ZrSSe (C2/m), -0.75% uniaxial strain along [010] / LDA / calculated band gap 0.27 eV; vs lab value: unstrained ZrSSe (alloy, P-3m1): band gap 1.32 eV (optical absorption)
BaSrBiCl (P4/mmm) / BLYP / bulk modulus 23 GPa
ReWS2Se2 (P-6m2), -1% uniaxial strain along [1-100] / LDA / density of states at the Fermi level 0.329 states/eV per atom
Li5AgO2S (P4/mmm) / MACE-MPA-0 (machine-learned potential) / volume 13.9 Å³/atom